Na2Mn3P2Cl2 (C2/c) was studied in GGA-PBEsol, where its average DOS within approximately ±0.4 eV of the Fermi level equals 0.403 states/eV per atom, its degree of spin polarisation around E_F equals -19.86 % and its largest local spin magnetic moment μ_spin equals 3.085 μ_B.
Au2In3Al (Cmmm) was studied in AM05 (remark: doubtful), where its average DOS within approximately ±0.4 eV of the Fermi level equals 0.297 states/eV per atom.
Within GGA-PBE, Ni (Fm-3m) (spins ferromagnetic) is found to have an average DOS within approximately ±0.4 eV of the Fermi level of 1.489 states/eV per atom, a degree of spin polarisation around E_F of -65.33 % and a largest local spin magnetic moment μ_spin of 0.656 μ_B. Experiment gives Ni (Fm-3m) an ordered moment of 0.62 μB (for Ni, neutron scattering).
Ti2Ni (Fd-3m) was studied in GGA-PBEsol (remark: doubtful: the average over energy may be far from the value at the Fermi level itself, and can even change the other way), where its average DOS within approximately ±0.4 eV of the Fermi level equals 1.465 states/eV per atom.
ZrTiSi4 (C2/m) (under biaxial strain of +1% in the (010) plane, other dimensions fixed) was studied in GGA-PBEsol, where its average DOS within approximately ±0.4 eV of the Fermi level equals 0.297 states/eV per atom, its energy difference ΔE with respect to the unstrained lattice equals 2.904 meV/atom and its average in-plane normal stress (+ tensile, − compressive) equals 3.013 GPa.
Mo2Re2S7Se (P3m1) was studied in GGA-PBE, where its average DOS within approximately ±0.4 eV of the Fermi level equals 0.396 states/eV per atom.
PdNi3GeSi (Pmma) (at 4.5 GPa) was studied in r2SCAN meta-GGA, where its average DOS within approximately ±0.4 eV of the Fermi level equals 0.519 states/eV per atom.
Within GGA-PBE, schafarzikite (FeSb2O4) is found to have an average DOS within approximately ±0.4 eV of the Fermi level of 0.376 states/eV per atom, a degree of spin polarisation around E_F of -88.73 % and a largest local spin magnetic moment μ_spin of 3.587 μ_B. Measurements on it find an ordered moment of 3.8 μB (for Fe, 4.2 K).
Within rev-vdW-DF2, WMo3SeTe7 (Pm) (+2.4% (001) biaxial strain) is found to have an average DOS within approximately ±0.4 eV of the Fermi level of 0.395 states/eV per atom and an average in-plane normal stress (+ tensile, − compressive) of 3.331 GPa.
beta-Ag2Te (P2_1/c) was studied in SCAN (remark: doubtful), where its average DOS within approximately ±0.4 eV of the Fermi level equals 0.059 states/eV per atom.
Nb2WMoSe8 (Imm2) was studied in r2SCAN+rVV10, where its average DOS within approximately ±0.4 eV of the Fermi level equals 0.377 states/eV per atom.
Within PBE+D3(BJ), AgCu2In (P3m1) (remark: doubtful) is found to have an average DOS within approximately ±0.4 eV of the Fermi level of 0.255 states/eV per atom.
Within DFT-LDA, In8Te3Se2S3 (P4mm) is found to have an average DOS within approximately ±0.4 eV of the Fermi level of 0.459 states/eV per atom.
Within DFT-LDA, RhCo (R-3m) is found to have an average DOS within approximately ±0.4 eV of the Fermi level of 1.391 states/eV per atom and a largest local spin magnetic moment μ_spin of 1.648 μ_B.
Within optB88-vdW, VNb2N3 (P-62m) is found to have an average DOS within approximately ±0.4 eV of the Fermi level of 0.295 states/eV per atom.
Within DFT-LDA, Nb3MoS5Se3 (Pm) (remark: doubtful) is found to have an average DOS within approximately ±0.4 eV of the Fermi level of 0.616 states/eV per atom.
Within LDA (VWN), CoPtNi2Si4 (P2_1/m) is found to have an average DOS within approximately ±0.4 eV of the Fermi level of 0.307 states/eV per atom.
Within GGA-PBE, NaMg14Nb (P-6m2) (under biaxial strain of +3% in the (11-20) plane, other dimensions fixed) is found to have an average DOS within approximately ±0.4 eV of the Fermi level of 0.561 states/eV per atom.
Within PW91, cubic perovskite SrFeO3 (Pm-3m) (spins antiparallel between neighbouring (110) planes) is found to have an average DOS within approximately ±0.4 eV of the Fermi level of 0.289 states/eV per atom and a largest local spin magnetic moment μ_spin of 2.937 μ_B. In the lab, SrFeO3 (perovskite, Pm-3m) shows an ordered moment of 2.7 μB (for Fe, 77 K, helical spin structure).
VNbO4 (P-421m) was studied in PW91, where its average DOS within approximately ±0.4 eV of the Fermi level equals 0.343 states/eV per atom, its degree of spin polarisation around E_F equals 85.74 % and its largest local spin magnetic moment μ_spin equals 1.612 μ_B.
Within GGA-PBEsol, PrOs4P12 (Im-3) is found to have an average DOS within approximately ±0.4 eV of the Fermi level of 0.606 states/eV per atom, a degree of spin polarisation around E_F of 58.54 % and a largest local spin magnetic moment μ_spin of 1.748 μ_B.
δ-MoN (P6_3mc) (strained +2.25% in shear between [0001] and [1-100]) was studied in GGA-PBEsol, where its average DOS within approximately ±0.4 eV of the Fermi level equals 0.403 states/eV per atom, its energy difference ΔE with respect to the unstrained lattice equals 4.594 meV/atom and its τ equals 6.591 GPa.
Within GGA-PBEsol, AuCu3-type YSn3 (Pm-3m) (remark: doubtful) is found to have an average DOS within approximately ±0.4 eV of the Fermi level of 0.472 states/eV per atom.
Within GGA-PBE, CuGa4 (Im-3m) is found to have an average DOS within approximately ±0.4 eV of the Fermi level of 0.392 states/eV per atom.